* rutile-type manganese(II) fluoride: HSEsol T_Debye 398 K; vs lab value: Debye temperature = 397.5 K (rutile, 298 K, from elastic constants, from Hill average sound velocities at room temperature, ultrasonic pulse)
* tetragonal YAg2 [I4/mmm]: revPBE a-axis lattice constant 3.785 angstrom, lattice parameter c 9.344 angstrom; vs lab value: a = 3.701, c = 9.201 Å (MoSi2 type)
* alpha-Cd3P2 [P42/nmc]: revPBE+D3 enthalpy of formation 0.03 eV per atom; vs lab value: formation enthalpy = -113 kJ/mol (298 K)
* MnIrSn [F-43m]: r²SCAN enthalpy of formation -0.33 eV per atom
* rhodochrosite (MnCO3) [R-3c]: AM05 (remark: in its own antiferromagnetic order) net magnetization 0.00 μB per atom
* Ta4AlC3 [P63/mmc]: r2SCAN+rVV10 (remark: without LO-TO splitting) highest optical phonon frequency at Γ 721 cm^-1; vs lab value: highest zone-centre phonon = 685 cm⁻¹ (α, highest Raman-active mode, E1g, Raman spectroscopy)
* karrooite (MgTi2O5) [Cmcm]: rev-vdW-DF2 stiffness matrix element C33 250 GPa, stiffness matrix element C44 76.8 GPa, stiffness matrix element C66 51.4 GPa
* mohite (dicopper tin trisulfide): r2SCAN+rVV10 cohesive energy per atom 3.92 eV per atom
* tetragonal CsAuBr3 perovskite: PBE calculated minimum direct band gap 0.78 eV; vs lab value: optical gap = 1.6 eV (distorted perovskite, optical reflectivity)
* C15 HfV2 [Fd-3m]: optB88-vdW volume per atom 16.1 Å³/atom; vs lab value: volume = 16.87 Å³/atom (diffraction)
* rhombohedral Sc3CrO6 [R-3]: RPBE (remark: without LO-TO splitting) highest optical phonon frequency at Γ 642 cm^-1
* geikielite (MgTiO3) [R-3]: optB86b-vdW G_iso 89.2 GPa, effective isotropic Young modulus Y 228 GPa, polycrystalline Poisson's ratio ν 0.276, stiffness matrix element C11 325 GPa, stiffness matrix element C12 137 GPa, stiffness matrix element C13 88.5 GPa
* jamesonite (Pb4FeSb6S14): AM05 volume per atom 23.1 Å³/atom; vs lab value: volume = 24.14 Å³/atom (diffraction)
* natrotantite (Na2Ta4O11): rVV10 enthalpy of formation -2.93 eV per atom
* baghdadite (Ca3ZrSi2O9): B3LYP calculated minimum direct band gap 6.70 eV
* orthorhombic Pb3(B3O7)(NO3) [Pnma]: vdW-DF-cx enthalpy of formation -1.67 eV per atom
* zinc-blende beryllium telluride: r²SCAN volume per atom 22.6 Å³/atom
* Ba2EuSbO6 [Fm-3m]: HSEsol calculated minimum direct band gap 3.77 eV
* Cs2TeI6 [Fm-3m]: LAK volume per atom 47.2 Å³/atom
* B11 ZrAg: optB88-vdW enthalpy of formation -0.15 eV per atom
* cubic LaRu4Sb12 [Im-3]: PET-MAD, Reuss's bound at 300 K, on a structure that the potential relaxed and DFT didn't B0 80 GPa; vs lab value: bulk modulus = 98 GPa (filled skutterudite)
* 312 MAX phase Ti3GeC2: revPBE net magnetization 0.00 μB per atom
* tetragonal terbium phosphate (TbPO4) [I41/amd]: revPBE+D3 maximum Gamma-point phonon wavenumber with the LO-TO correction 1149 cm^-1
* rock-salt sodium iodide: r2SCAN+rVV10, Reuss's bound at 300 K B0 16 GPa; vs lab value: bulk modulus = 15.1 GPa (piston volume)
* hexagonal Bi2Ge3O9 [P63/m]: PBE+D3 B0 48 GPa
* orthoferrite ytterbium ferrite: PBE a-axis lattice constant 5.488 angstrom, unit-cell parameter b 7.483 angstrom, lattice parameter c 5.238 angstrom; vs lab value: a = 5.557, b = 7.57, c = 5.233 Å (diffraction, on the paper's own axes)
* Be3Al2Si6O18 beryl: r²SCAN stiffness matrix element C33 289 GPa, stiffness matrix element C44 65.7 GPa, stiffness matrix element C66 90.1 GPa; vs lab value: C33 = 283.4 GPa (hexagonal, single crystal, 298 K), C44 = 65.3 GPa (beryl, single crystal, 298 K), C66 = 86.6 GPa (beryl, single crystal, bending and twisting rods)
* rhombohedral thallium bismuth telluride (TlBiTe2) [R-3m]: r²SCAN lattice parameter c 23.836 angstrom; vs lab value: a = 4.509, c = 23.13 Å (F5_1)
* haydeeite (Cu3Mg(OH)6Cl2): optB86b-vdW net magnetization 0.17 μB per atom
* scheelite SrWO4 [I41/a]: HSEsol (remark: the highest polar mode's) long-wavelength transverse optical (TO) phonon frequency 827 cm^-1
* LiGdF4 [I41/a]: r²SCAN enthalpy of formation -4.00 eV per atom
* orthorhombic SrSn2Se4 [Fdd2]: HSEsol (remark: it relaxed far from the starting structure) a-axis lattice constant 20.952 angstrom, unit-cell parameter b 20.928 angstrom, lattice parameter c 15.089 angstrom; vs lab value: a = 21.892, b = 21.893, c = 13.547 Å (293 K, diffraction, on the paper's own axes)